We ran LDA on a neutral Te-on-Hf antisite in a sheet of hafnium ditelluride (36 atoms/cell) and found that its workfunction is 4.89 eV.
When an In-on-Si substitution (next to 6 Cu and 3 Sc) in CuScSi in P-62m (1/9 substitution) is calculated with PBE, the near-Fermi-level density of states (DOS, window half-width ≈ 0.4 eV) is 0.305 states/eV per atom.
When α-cristobalite-like carbon dioxide(001) surface (16.9-Å-thick slab) is calculated with PBE, the valence band maximum below the vacuum level is 9.16 eV.
We ran PBEsol on the (001) surface of rutile MoO2 in P42/mnm (4.7 Å film) and found that its specific surface energy is 1.48 J m-2.
When a neutral vacant Zr site in ordered Hf<sub>0.6</sub>Zr<sub>0.4</sub>N in C2/m (30-atom supercell, referenced to the pure elements) is calculated with SevenNet-l3i5 (machine-learned potential), the E<sub>f</sub> is 2.75 eV.
We ran PBE+D4 on wurtzite boron phosphide(10-10) surface (13.8-Å-thick slab) (remark: doubtful: it includes the strain energy of another functional's geometry) and found that its specific surface energy is 1.93 J m-2.
When a neutral P interstitial in In6AlPAs6 in P1 (28-atom cell, from the pure elements) is calculated with LDA (remark: doubtful: it includes the strain energy of another functional's geometry), the E<sub>f</sub> is 1.93 eV.
We ran PBEsol on Al<sub>4</sub>GaInP<sub>6</sub> in P3m1 and found that its heat of formation is -0.47 eV/atom.
We ran PBE on a neutral Al vacancy (next to 8 Al, 3 Nb and 1 Ti) in TiNbAl6 in C2/m (24-atom cell, from the pure elements) (remark: doubtful: it includes the strain energy of another functional's geometry) and found that its E<sub>f</sub> is 2.74 eV.
When a Ga-on-Cr substitution in lanthanum chromite in R-3c (1/8 substitution) is calculated with PBEsol, the a is 5.485 Å, the lattice parameter c is 13.14 Å, the average of the 6 shortest interatomic distances from the doping site is 1.966 Å and the atomic volume change ΔΩ/Ω<sub>0</sub> is 0.454 %.
When MoSi2-type AlAu2 in I4/mmm is calculated with PBE, the a is 3.060 Å and the lattice parameter c is 10.85 Å.
We ran PBE+D3(BJ) on ordered CdTe<sub>0.25</sub>Se<sub>0.75</sub> in P-43m and found that its heat of formation is -0.49 eV/atom.
When GaLi<sub>2</sub>PTe(110) surface in P4/mmm (7.6-Å-thick slab) is calculated with PBEsol, the average nearest-neighbor distance is 2.521 Å, the slab thickness between the outermost nuclei is 5.481 Å and the closest atom–atom distance is 2.385 Å.
When CdTe (F-43m) is measured, the electron affinity is 4.28 eV. When zinc blende cadmium telluride(110) surface in F-43m (4.7-Å-thick slab) is calculated with HSE06@PBE, the EA is 3.25 eV.
When ZnHgCdTe<sub>3</sub>(010) surface in Imm2 (6.9-Å-thick slab) is calculated with PBE, the specific surface energy is 0.19 J m-2.
We ran rSCAN on Ta4Fe4Bi3Sb in P-43m and found that its m<sub>e</sub>* is 0.38 m0.
In the lab, Hf0.5Ti0.5O2 (Pbcn) shows a density of 7.21 g/cm³. When ordered Hf<sub>0.5</sub>Ti<sub>0.5</sub>O<sub>2</sub> in C2/m is calculated with PBEsol, the calculated density is 6.363 g/cm³, the average nearest-neighbor distance is 1.947 Å, the a is 10.78 Å, the unit-cell parameter b is 3.907 Å, the lattice parameter c is 7.688 Å and the conventional unit cell angle β is 110.6 deg.
When a neutral Fe-on-Ru antisite in RuFe<sub>7</sub> in Im-3m (32-atom simulation cell, Ru-rich chemical potentials) is calculated with MACE-MPA-0 (machine-learned potential), the E<sub>f</sub> is -0.54 eV.
When CdCaF<sub>4</sub>(101) surface in P4/mmm (9.5-Å-thick slab) is calculated with revPBE+D3(BJ) (remark: doubtful: it includes the strain energy of another functional's geometry), the specific surface energy is 0.56 J m-2.
We ran PBE+D3(BJ) on a neutral Sb vacancy (next to 1 S and 5 Te) in BiSbSTe2 in P1 (30-atom cell) and found that its calculated E<sub>gap</sub> (HOMO-LUMO) is 0.000 eV and its calculated largest eigenvalue gap in the neighborhood of the Fermi level is 0.202 eV.
We ran PBE on TaNbN2 in C2 and found that its heat of formation is -1.18 eV/atom.
When a neutral Cu interstitial in BiSb5Se3Te6 in Cm (45-atom cell) is calculated with r2SCAN+D3(BJ), the maximum displacement of a host atom from its unrelaxed position is 0.114 Å.
We ran PBE on a two-dimensional structure of lithium hydroxide in P4/nmm (N = 2 layers) (remark: doubtful) and found that its calculated band gap E<sub>g</sub> is 4.66 eV.
When polar orthorhombic hafnium oxide in Pca2<sub>1</sub> is calculated with PBEsol, the a is 5.205 Å, the unit-cell parameter b is 4.998 Å and the lattice parameter c is 5.021 Å.